Ho2 Sb3 Te1 [P4mm] / r2SCAN+rVV10 / volume 27.3 Å³ per atom
Ca1 I1 P1 [P21/m] / rev-vdW-DF2 / calculated band gap 0.00 eV
Bi1 Li1 Te2 [R-3m] / DFT-HSE06 / calculated band gap 1.58 eV
As3 Ba3 Cu1 Li2 [P-6m2] / PBE, averaged at 300 K / mean hole mass 0.41 mₑ
gamma-MnO2 [C2/m] / DFT-HSE06 / calculated least direct gap 2.63 eV / density 5.03 g/cm³ [observed: MnO2 (P42/mnm): band gap = 0.26 eV (powder); MnO2 (phase not stated): density = 5 g/cm³ (298 K)]
LiBiS2 [Fd-3m] / DFT-r2SCAN / electronic permittivity 8.54 / lowest optical vibration at Γ 40 cm⁻¹ / highest vibration at Γ, with the longitudinal shift 306 cm⁻¹ / mean frequency of the polar vibrations 66 cm⁻¹
B1 F3 O3 Pb3 [P1] / DFT-r2SCAN / energy of formation -2.15 eV per atom
Ca2 Na1 Pt2 [Immm] / DFT-r2SCAN / net moment 0.00 μB per atom
Ga2 O1 Se2 [P-3m1] / r2SCAN+rVV10 / density-of-states mass of the electrons 0.19 mₑ / electron mass in the lightest direction 0.14 mₑ / electron mass in the heaviest direction 0.36 mₑ / electrons' distance to the next band at their edge 1.06 eV / density-of-states mass of the holes 2.04 mₑ / hole mass in the lightest direction 0.57 mₑ
C1 Co1 Y1 [P42/mmc] / r2SCAN+rVV10 / volume 15.2 Å³ per atom
B2 O3 [R3] / DFT-r2SCAN / volume 12.6 Å³ per atom [observed: B2 O3 (P3121): volume = 9.05 Å³/atom (diffraction)]
Cu1 Lu1 O2 [R-3m] / DFT-HSE06 / calculated band gap 3.91 eV
ordered Mg0.4Zn0.6Se [I-4m2] / DFT-r2SCAN / static permittivity behind the polarons 8.3
Rb1 Se2 Y1 [R-3m] / r2SCAN+rVV10 / net moment 0.00 μB per atom
S3 Se1 Ta1 [P-1] / r2SCAN+rVV10 / mean electron mass 0.68 electron masses
Au1 Ba1 Sn3 [I4mm] / DFT-r2SCAN / phonon-limited resistivity at 300 K along the best direction in r2SCAN 14.71 μΩ cm